monoclinic dilead molybdate (Pb$_{2}$MoO$_{5}$) [No. 12], -1% axial strain in the [010] direction
functional: PBE
mean atomic volume: 18.5 Å³/atom
expt.: unstrained Pb2MoO5 (C2/m): volume = 16.98 Å³/atom (diffraction)

trigonal Cd$_{6}$S$_{3}$SeTe$_{2}$ [No. 156], under biaxial strain of +1.5% in the (0001) plane
functional: PBE
remark: doubtful: the gap is so narrow that the bands may be crossed or inverted
calculated minimum direct energy gap: 0.078 eV

orthorhombic Si$_{2}$GeSn [No. 25], +2% axial strain in the [001] direction
functional: PBEsol
mean atomic volume: 24.1 Å³/atom

orthorhombic In$_{2}$PbP$_{2}$ [No. 63], -1.6% axial strain in the [100] direction
functional: PET-OMat-S (machine-learned potential)
mean atomic volume: 25.6 Å³/atom

antifluorite Be$_{2}$Si, under biaxial strain of +0.5% in the (001) plane
functional: PBEsol
average DOS within approximately ±0.2 eV of the Fermi level: 0.138 states/eV per atom
E$_{strained}$ − E$_{unstrained}$: 0.111 meV/atom
⟨σ$_{∥}$⟩ (tension positive): 0.546 GPa

monoclinic Mg$_{4}$CdNiO$_{6}$ [No. 10]
functional: LDA
mean atomic volume: 9.6 Å³/atom

Ge5SiN8 [F-43m], +1.5% uniaxial strain along [001]
functional: LDA
electron effective mass: 0.37 m0

rhombohedral In$_{2}$SeS [No. 160]
functional: GW (G0W0@PBE)
calculated electronic band gap: 1.20 eV

orthorhombic bismuth niobate (BiNbO$_{4}$) [No. 65]
functional: PBEsol
frequency of the lowest Γ-point optical mode (negative values denote imaginary frequencies): -176.4 cm-1

tetragonal BVO$_{4}$ [No. 82], external pressure of 2 GPa
functional: RPBE
calculated minimum direct energy gap: 2.982 eV

tetragonal Pb$_{2}$SSe [No. 123]
functional: optB88-vdW
mean atomic volume: 29.1 Å³/atom

tetragonal KLaHf$_{2}$S$_{6}$ [No. 123]
functional: MACE-MPA-0 (machine-learned potential)
remark: doubtful: the cell is unstable against strain in DFT
stiffness matrix element C44: 21.39 GPa
Voigt-Reuss-Hill Poisson ratio ν$_{VRH}$: 0.293
polycrystalline longitudinal sound velocity: 4.664 km s⁻¹
transverse acoustic velocity v$_{T}$ in polycrystalline form: 2.524 km s⁻¹
elastic Debye temperature θ$_{D}$: 290.0 K

1T-tin diselenide
functional: revPBE+D3(BJ)
mean atomic volume: 24.8 Å³/atom
expt.: volume = 25.74 Å³/atom (diffraction)

Nb2S5 [I4/mmm], at 4 GPa
functional: PBE
average DOS within approximately ±0.2 eV of the Fermi level: 0.399 states/eV per atom

W4GeSi7 [Amm2], at 4 GPa
functional: PBEsol
mean atomic volume: 13.3 Å³/atom

LiNbO3-type lithium tantalate
functional: HSE06@PBE
calculated electronic band gap: 5.65 eV
expt.: band gap = 4.7 eV

rhombohedral Zr$_{3}$Te$_{2}$S [No. 155], under biaxial strain of +1.6% in the (0001) plane
functional: PBE
remark: without LO-TO splitting
highest phonon wavenumber at q = 0 (without LO–TO splitting): 242 cm-1

monoclinic GeSi$_{5}$N$_{8}$ [No. 6], under biaxial strain of +1% in the (001) plane
functional: r²SCAN
E$_{strained}$ − E$_{unstrained}$: 3.315 meV/atom
⟨σ$_{∥}$⟩ (tension positive): 4.816 GPa

rhombohedral RuIrNi$_{2}$Al$_{4}$ [No. 166]
functional: SevenNet-0 (machine-learned potential)
bulk modulus B: 205 GPa

orthorhombic BaSrZr$_{2}$O$_{6}$ [No. 38], under biaxial strain of +3% in the (100) plane
functional: PBEsol
electron effective mass: 0.67 m0

tetragonal CsAg$_{2}$SbTe$_{4}$ [No. 121]
functional: PBEsol
remark: doubtful
average DOS within approximately ±0.2 eV of the Fermi level: 0.099 states/eV per atom

tetragonal Fe$_{2}$CoNi [No. 139]
functional: r²SCAN
remark: doubtful: it includes the strain energy of another functional's geometry
formation energy from the elements: -0.03 eV per atom

orthorhombic LiCuO [No. 63]
functional: PBEsol
mean atomic volume: 12.3 Å³/atom
expt.: LiCuO (I4/mmm): volume = 11.50 Å³/atom (diffraction)

rhombohedral Li$_{2}$TiWO$_{6}$ [No. 146], external pressure of 3 GPa
functional: PW91
mean atomic volume: 10.5 Å³/atom